First-principles data

InGaSb₂O₈ (space group P-1) by HSE06 hybrid DFT => calculated direct gap Eg,dir 2.939 eV
CdZn3S4 (space group P-4m2) by HSE06 hybrid DFT => calculated direct gap Eg,dir 2.827 eV; vs lab value: Cd0.25Zn0.75S (alloy, P63mc): band gap = 3.2 eV (film, optical absorption)